Calculated properties

When tetragonal Ta3Mn in #123 is calculated with MACE-MPA-0 (machine-learned potential), the average volume per atom is 16.3 Å^3/atom.

When the (100) surface of SrPdAl3 in I4mm (8.7 Å film) is calculated with optB86b-vdW, the calculated electronic band gap is 0.00 eV.

When the (110) surface of RuCo2Al3 in P4/mmm (4.1 Å film) is calculated with HSE06 (remark: doubtful: it includes the strain energy of another functional's geometry), the surface energy per unit area is 1.92 J m⁻².

We ran r2SCAN+SOC on the (11-20) face of hexagonal InBi in #187 (15.4 Å film) and found that its surface energy per unit area is 0.07 J m⁻².

When tetragonal Rh2MoO6 in #136 is calculated with HSE06 (remark: doubtful: it includes the strain energy of another functional's geometry), the heat of formation is -1.31 eV per atom.

We ran r2SCAN+D3(BJ) on the (101) face of tetragonal Y2ScGe2 in #127 (9.1 Å film) and found that its work function is 3.25 eV.

When monoclinic ordered In0.2Al0.8As0.6Sb0.4 in #5 is calculated with PBEsol, the calculated electronic band gap is 1.12 eV.

We ran HSE06 on the (001) face of rock-salt YS in #225 (13.6 Å film) and found that its density of states within about 0.2 eV of the Fermi energy is 0.336 states/eV per atom.

When the (100) face of tetragonal V7Rh in #139 (8.4 Å film) is calculated with r2SCAN+SOC, the work function is 4.71 eV.

We ran r2SCAN+rVV10 on the (100) face of tetragonal Nb2Mo in #139 (8.0 Å film) and found that its work function is 3.84 eV.

We ran HSE06+D3 on monoclinic Hf2PtS3Se3 in #8 and found that its mean interlayer d-spacing is 6.086 Å.

In the lab, SnSe (orthorhombic (GeS-type, Pnma)) shows an electron affinity of 4.03 eV ((100) face, photoemission plus optical absorption). When the (001) face of NaCl-type SnSe (14.9 Å film) is calculated with PBEsol, the electron affinity is 4.00 eV.

When the (110) face of Heusler TiRu2Si (18.9 Å film) is calculated with HISS, the work function is 4.24 eV.

When monoclinic InSbS in #12 is calculated with mTASK, the electron effective mass is 0.27 m_e.

We ran HISS on the (110) surface of Rb2TeO2F4 in C2/m (10.4 Å film) and found that its electron affinity is 1.45 eV.

When the (110) face of tetragonal Zr2PdAl in #123 (10.6 Å film) is calculated with r²SCAN, the mean NN distance is 2.857 Å, the vertical distance between the film's topmost and bottommost nuclei is 8.620 Å and the smallest interatomic separation is 2.810 Å.

When the (010) face of orthorhombic BaMnF4 in #36 (15.1 Å film) is calculated with r2SCAN+rVV10 (remark: not the ground state), the electron affinity is 1.67 eV.

We ran MS-B86bl on a neutral Te-on-Sc antisite (next to 6 Sb) in Sc3Sb2Te in P63/mmc (48-atom cell) and found that its density of states within about 0.4 eV of the Fermi energy is 0.501 states/eV per atom.

We ran PBEsol on Na substituting for Sr in Sr2NiTaO6 in I4/m (1 in 8) and found that its density of states within about 0.4 eV of the Fermi energy is 0.181 states/eV per atom, its degree of spin polarisation around E_F is 69.46 %, its total spin magnetic moment of the cell is 2.998 Bohr magnetons and its largest atomic spin magnetic moment is 0.616 Bohr magnetons.

When tetragonal CaLa2As2 in #127 is calculated with r²SCAN, the average volume per atom is 27.9 Å^3/atom.

When the (100) face of triclinic CsTiSeS2 in #2 (10.8 Å film) is calculated with AM05 (remark: doubtful: it includes the strain energy of another functional's geometry), the surface energy per unit area is 0.26 J m⁻².

When the (010) face of monoclinic CoTiRhSe4 in #8 (3.5 Å film) is calculated with r²SCAN, the magnetic moment per atom is 0.29 μB per atom.

We ran r²SCAN on V8Ni in I4/mmm and found that its compression modulus is 200 GPa.

We ran HSEsol on cubic Ga4As3Bi in #215 and found that its calculated electronic band gap is 0.34 eV.

When the (010) surface of Si2GeSn in Fmm2 (14.5 Å film, hydrogen-capped) is calculated with HSE06, the calculated electronic band gap is 0.96 eV.

When the (110) surface of Sc4ZrZn in P4/mmm (6.8 Å film) is calculated with PET-MAD-S 1.6 (machine-learned potential), the surface energy per unit area is 1.28 J m⁻².

When tetragonal MgSc3Au2 in #123 is calculated with HISS, the calculated electronic band gap is 0.00 eV.

When V3Mo5 in Im-3m is calculated with r2SCAN+SOC, the density of states within about 0.4 eV of the Fermi energy is 0.634 states/eV per atom.

We ran PET-OMat-S (machine-learned potential) on the (001) face of tetragonal Pt4Cu5 in #139 (3.8 Å film) and found that its surface energy per unit area is 1.79 J m⁻².

When Cr substituting for Hg in zinc-blende HgSe in F-43m (1 in 16) is calculated with r²SCAN, the total spin magnetic moment of the cell is 3.926 Bohr magnetons and the largest atomic spin magnetic moment is 3.556 Bohr magnetons.

When Mn on the Ge site (Mn_Ge) (site 2 of 2) in trigonal Ge3N4 in #159 (1 in 12) is calculated with PBEsol, the calculated energy gap between occupied and unoccupied states is 0.119 eV.

We ran r2SCAN+rVV10 on Bi substituting for Mo (site 1 of 2) in TaMo3Se6Te2 in P-6m2 (1 in 12) (remark: doubtful: the cells may differ in a second way, such as a distortion that only some of them made, so their differences needn't come from the stated change) and found that its density of states within about 0.4 eV of the Fermi energy is 0.354 states/eV per atom.